Calculated properties

* AgSn2 (C2/m): GGA-PBEsol DOS within ~0.2 eV of E_F 0.401 states/eV per atom, ħω_p (directional average) 7.150 eV, product of resistivity and electron mean free path, averaged over directions 10.72 10⁻¹⁶ Ω m²
* tetragonal ZrNi2Si2 (I4/mmm), at a pressure of 5 GPa: WC DOS within ~0.2 eV of E_F 0.595 states/eV per atom
* Sc2RuPd (P4/mmm): rMS-RPBEl DOS within ~0.2 eV of E_F 0.290 states/eV per atom, average Fermi velocity 5.151 10⁵ m/s
* hexagonal Mg3Au2Ag3 (P-62m): LDA (VWN) DOS within ~0.2 eV of E_F 0.299 states/eV per atom
* orthorhombic YGe3 (Cmcm), (010) in-plane biaxial strain of +2.4%: r2SCAN-L DOS within ~0.2 eV of E_F 0.343 states/eV per atom
* BaZnGeSi2 (I-4m2): vdW-DF3-opt1 DOS within ~0.2 eV of E_F 0.359 states/eV per atom
* NiAg2Sn2 (P-6m2), on the lattice of NiCu2Sn2: r²SCAN DOS within ~0.2 eV of E_F 0.226 states/eV per atom
* HfTaAl2 (Cmmm), on the lattice of TiTaAl2: SCAN DOS within ~0.2 eV of E_F 0.500 states/eV per atom, average Fermi velocity 5.491 10⁵ m/s
* trigonal HfV3Al2C2 (P3m1): rev-vdW-DF2 DOS within ~0.2 eV of E_F 0.528 states/eV per atom
* cubic NbO (Pm-3m), uniaxial strain ∥ [111]: +0.5%: MS2 DOS within ~0.2 eV of E_F 0.356 states/eV per atom, elastic strain energy 0.249 meV atom⁻¹, uniaxial stress (tension positive) 1.503 GPa
* cubic ReMn2Ga (Fm-3m): LDA DOS within ~0.2 eV of E_F 0.658 states/eV per atom, average Fermi velocity 2.658 10⁵ m/s
* orthorhombic TiTa3Si2 (Fmm2): r2SCAN+SOC DOS within ~0.2 eV of E_F 0.573 states/eV per atom
* tetragonal TaGe2 (I4/mmm), in the MoGe2 lattice: HISS DOS within ~0.2 eV of E_F 0.189 states/eV per atom, average Fermi velocity 10.99 10⁵ m/s
* trigonal Ti2NiAl3 (P3m1): r²SCAN DOS within ~0.2 eV of E_F 0.664 states/eV per atom
* trigonal Ga2AlN2Sb (P3m1): GGA-PBEsol DOS within ~0.2 eV of E_F 0.208 states/eV per atom
* SrCaCl2 (R-3m): optB86b-vdW DOS within ~0.2 eV of E_F 0.428 states/eV per atom, average Fermi velocity 2.626 10⁵ m/s
* PdPtSe2 (Pmmm), on the lattice of PdPtS2: MS-PBEl DOS within ~0.2 eV of E_F 0.037 states/eV per atom
* rhombohedral AuSn2 (R-3m): GGA-PBEsol DOS within ~0.2 eV of E_F 0.505 states/eV per atom, average Fermi velocity 9.478 10⁵ m/s
* tetragonal ZrTi2AgN (P4/mmm): LDA DOS within ~0.2 eV of E_F 0.906 states/eV per atom, G_VRH 88.19 GPa, VRH Young's modulus 228.3 GPa, single-crystal elastic constant C11 333.4 GPa, single-crystal elastic constant C12 125.7 GPa, single-crystal elastic constant C13 94.77 GPa
* SnTe (R-3m), on the lattice of PtTe: r2SCAN+SOC DOS within ~0.2 eV of E_F 0.182 states/eV per atom, average Fermi velocity 7.408 10⁵ m/s
* rhombohedral In4BAs4Sb (R3m), at a pressure of 3 GPa: HSE (remark: doubtful) DOS within ~0.2 eV of E_F 0.064 states/eV per atom
* rhombohedral In2NAs (R3m): r²SCAN DOS within ~0.2 eV of E_F 0.160 states/eV per atom, average Fermi velocity 3.675 10⁵ m/s
* YSc2InN (P4/mmm): LDA DOS within ~0.2 eV of E_F 0.473 states/eV per atom
* NiCu2In (P4/mmm), on the lattice of NiCu2Al: GGA-PBEsol DOS within ~0.2 eV of E_F 0.428 states/eV per atom, average Fermi velocity 6.465 10⁵ m/s, largest atomic spin magnetic moment 0.000 μ_B, ħω_p (directional average) 7.201 eV, intraband plasma frequency ω_p (E ∥ ab) 7.582 eV, free-carrier plasma energy in the c direction 6.370 eV
* cubic Sc6Sn2N (Fm-3m): r²SCAN DOS within ~0.2 eV of E_F 1.065 states/eV per atom, G_VRH 41.10 GPa, VRH Young's modulus 106.4 GPa, single-crystal elastic constant C11 118.6 GPa, single-crystal elastic constant C12 70.03 GPa, single-crystal elastic constant C44 58.43 GPa
* tetragonal In3Ir2Ag (P4/mmm): AM05 DOS within ~0.2 eV of E_F 0.372 states/eV per atom
* hexagonal MgPtP (P-6m2): TM DOS within ~0.2 eV of E_F 0.328 states/eV per atom, average Fermi velocity 8.588 10⁵ m/s
* MnNi2Zn4 (R-3m): GGA-PBEsol DOS within ~0.2 eV of E_F 0.506 states/eV per atom, spin polarization ratio near the Fermi energy -23.43 %, G_VRH 41.83 GPa, VRH Young's modulus 110.9 GPa, single-crystal elastic constant C11 237.4 GPa, single-crystal elastic constant C12 116.3 GPa
* rhombohedral Ga5PSb4 (R3m): optB86b-vdW DOS within ~0.2 eV of E_F 0.038 states/eV per atom
* rhombohedral PdAu2Zn2 (R-3m): MS0 DOS within ~0.2 eV of E_F 0.205 states/eV per atom
* ScZrW4 (F-43m), -1.5% biaxial strain in the (111) plane: LDA DOS within ~0.2 eV of E_F 0.673 states/eV per atom
* hcp Ni (P63/mmc), +3% shear strain between [1-100] and [11-20]: r2SCAN+rVV10 DOS within ~0.2 eV of E_F 1.474 states/eV per atom, average Fermi velocity 2.622 10⁵ m/s, spin polarization ratio near the Fermi energy -80.29 %, largest atomic spin magnetic moment 0.696 μ_B [experiment: unstrained Ni (Fm-3m): ordered moment = 0.6 μB (for Ni, reduced to saturation at 0 K)]